DFT-r2SCAN predicts that AgScS<sub>2</sub> (silver scandium sulfide) [Fd-3m, #227] has a volume of 19.4 Å³/atom.

r²SCAN+rVV10 gives Rb1 Sb3 Se5 [P2<sub>1</sub>/c, #14] a volume of 30.1 Å³/atom. Measurements on it find a volume of 29.61 Å³/atom (diffraction).

DFT-r2SCAN predicts that Th<sub>2</sub>FeB<sub>10</sub> (thorium iron boride) [Pbam, #55] has a volume of 10.2 Å³/atom. When it is measured, the volume is 10.19 Å³/atom (diffraction).

r²SCAN+rVV10 predicts that Ge1 Li1 Mg4 Pd4 Sb3 [Pmm2, #25] has a volume of 18.8 Å³/atom.

DFT-PBEsol gives the Pd-Bi compound PdBi<sub>2</sub> [Fm-3m, #225] a volume of 25.6 Å³/atom. When PdBi2 (I4/mmm) is measured, the volume is 24.46 Å³/atom (diffraction).

DFT-r2SCAN gives Mg<sub>2</sub>ZrSnO<sub>6</sub> (magnesium zirconium tin oxide) [R3, #146] a volume of 11.4 Å³/atom.

r²SCAN+rVV10 predicts that CrVO2(OH)2 [C2/m] has a volume of 8.8 Å³/atom.

DFT-r2SCAN predicts that BiTiF7 [P21] has a volume of 14.9 Å³/atom.

DFT-r2SCAN gives the Sc-Zr-Tc compound ScZrTc<sub>4</sub> [F-43m, #216] a volume of 16.9 Å³/atom.

DFT-PBEsol predicts that Ta<sub>4</sub>IrSi<sub>3</sub> (tantalum iridium silicide) [I4/mcm, #140] has a volume of 15.1 Å³/atom.

DFT-r2SCAN gives Mo<sub>3</sub>C<sub>2</sub> (molybdenum carbide) [Pmn2<sub>1</sub>, #31] a volume of 11.7 Å³/atom.

DFT-HSE06 gives Bi<sub>2</sub>Ta<sub>3</sub>Nb<sub>3</sub>S<sub>12</sub> (bismuth tantalum niobium sulfide) [P321, #150] a volume of 20.5 Å³/atom.

DFT-r2SCAN gives the Rb-Ag-Au compound RbAg<sub>3</sub>Au<sub>2</sub> [Cmmm, #65] a volume of 22.1 Å³/atom.

DFT-r2SCAN predicts that TaNi2Pt [I4/mmm] has a volume of 13.3 Å³/atom.

DFT-r2SCAN predicts that La<sub>3</sub>AgIn<sub>2</sub>S<sub>8</sub> (lanthanum silver indium sulfide) [I-42d, #122] has a volume of 25.0 Å³/atom.

r²SCAN+rVV10 gives Zn<sub>4</sub>Ga<sub>2</sub>Te<sub>5</sub> (zinc gallium telluride) [I4<sub>1</sub>/amd, #141] a volume of 28.1 Å³/atom.

r²SCAN+rVV10 predicts that Cs1 Cu1 Ge1 Te3 [C222<sub>1</sub>, #20] has a volume of 34.2 Å³/atom.

DFT-r2SCAN predicts that W<sub>5</sub>PtC<sub>4</sub> (tungsten platinum carbide) [P-6m2, #187] has a volume of 11.5 Å³/atom.

r²SCAN+rVV10 gives the Sc-Zn-Al compound Sc<sub>2</sub>ZnAl [Fm-3m, #225] a volume of 18.8 Å³/atom.

DFT-r2SCAN gives NaSn<sub>6</sub>As<sub>7</sub> (sodium tin arsenide) [R-3, #148] a volume of 23.6 Å³/atom.

DFT-r2SCAN predicts that ErCoSi (erbium cobalt silicide) [Pnma, #62] has a volume of 16.2 Å³/atom.

DFT-r2SCAN predicts that WSi12As6 [R-3] has a volume of 21.8 Å³/atom.

r²SCAN+rVV10 predicts that La2BiO2 [Ibam] has a volume of 23.5 Å³/atom.

DFT-r2SCAN predicts that Hf3 La1 O27 Sr8 V6 [P-31m, #162] has a volume of 12.2 Å³/atom.